Experiment gives LiNbO3 (R-3) a volume of 11.26 Å³/atom (diffraction). ilmenite lithium metaniobate was studied in PET-OMat-S (machine-learned potential), where its mean atomic volume equals 11.6 Å^3/atom. GaMoO4F [P4/nmm] (at 12 GPa) was studied in SOGGA, where its mean atomic volume equals 11.9 Å^3/atom. Within DFT-LDA, SrCu3 [R-3m] is found to have a mean atomic volume of 18.6 Å^3/atom. SrPdSb [Cmcm] was studied in r2SCAN+rVV10, where its mean atomic volume equals 27.0 Å^3/atom. Within HSE06 hybrid DFT, Ga6N2P3As [P3m1] (ε_biax = +2% in the (0001) plane) is found to have a mean atomic volume of 18.2 Å^3/atom. Within r2SCAN meta-GGA, CaAl2B2O7 [R32] is found to have a mean atomic volume of 13.1 Å^3/atom. In3AlN4 [R3m] was studied in r2SCAN meta-GGA, where its mean atomic volume equals 14.3 Å^3/atom. Within DFT (PBEsol), Cu2CdTiS2Te2 [Fmm2] (at 2 GPa) is found to have a mean atomic volume of 22.7 Å^3/atom. VNb [Cmmm] was studied in OFR2, where its mean atomic volume equals 15.5 Å^3/atom. Within r2SCAN+D3(BJ)-ATM, MgZnSc4O8 [R3m] is found to have a mean atomic volume of 11.7 Å^3/atom. Within r2SCANh, In2Al3As5 [I-4m2] (at 2 GPa) is found to have a mean atomic volume of 24.1 Å^3/atom. Within rSCAN, GaAl2P2As [I-4m2] (+3% uniaxial deformation along [110]) is found to have a mean atomic volume of 21.5 Å^3/atom. Experiment gives unstrained Co2N (Pnnm) a volume of 9.52 Å³/atom (diffraction). Within HSE06 hybrid DFT, Co2N [Pnnm] (+0.8% biaxial strain in the (001) plane) is found to have a mean atomic volume of 8.8 Å^3/atom. Zr3GaC [Pm-3m] was studied in DFT (PBEsol), where its mean atomic volume equals 17.8 Å^3/atom. BiAs3S2Te4 [R3m] was studied in rVV10, where its mean atomic volume equals 27.7 Å^3/atom. CsCd2BO3BrCl [R3] was studied in Hartree-Fock, where its mean atomic volume equals 29.9 Å^3/atom. Ir2NiSi6 [P-3m1] was studied in mBEEF, where its mean atomic volume equals 14.3 Å^3/atom. Experiment gives BeO (P42/mnm) a volume of 6.97 Å³/atom (diffraction). Within HSE06 hybrid DFT, beryllium monoxide [P4_2/mnm] is found to have a mean atomic volume of 7.1 Å^3/atom. Hg2Be4S3Se3 [P3m1] was studied in r2SCAN meta-GGA, where its mean atomic volume equals 19.3 Å^3/atom. Within r2SCAN+D4, Li2TeSeO6F2 [Cm] is found to have a mean atomic volume of 14.0 Å^3/atom. FrBe2BO3F2 [R32] (ε_biax = -2% in the (0001) plane) was studied in r2SCAN meta-GGA, where its mean atomic volume equals 13.8 Å^3/atom. Within optB88-vdW, MgTiRhTl [F-43m] is found to have a mean atomic volume of 17.5 Å^3/atom. TiCrIr6 [P4/mmm] was studied in rMS-RPBEl, where its mean atomic volume equals 13.8 Å^3/atom. CuAuI2 [P-4m2] was studied in rSCAN, where its mean atomic volume equals 30.3 Å^3/atom. RbCs2As [Fm-3m] was studied in revPBE0, where its mean atomic volume equals 45.1 Å^3/atom. Within EAM (force field), TiW2 [Fd-3m] is found to have a mean atomic volume of 18.2 Å^3/atom. Within vdW-DF2, Cd2Sn3O8 [C2/m] (pressurized to 4.5 GPa) is found to have a mean atomic volume of 14.6 Å^3/atom. Ag2HgSnS2Te2 [C2] was studied in MACE-MPA-0 (machine-learned potential), where its mean atomic volume equals 29.9 Å^3/atom. Cd5Se3Te2 [R3m] (-0.75% uniaxial deformation along [0001]) was studied in N12, where its mean atomic volume equals 30.8 Å^3/atom. Within r2SCAN meta-GGA, Ba2CaSiO5 [P-42m] is found to have a mean atomic volume of 16.7 Å^3/atom. In experiments on TiO2 (I41/amd), the volume is 11.36 Å³/atom (diffraction). anatase TiO2 [I41/amd] was studied in HSE06 hybrid DFT, where its mean atomic volume equals 11.3 Å^3/atom. Ta2GaB [P63/mmc] was studied in r2SCAN meta-GGA, where its mean atomic volume equals 14.8 Å^3/atom.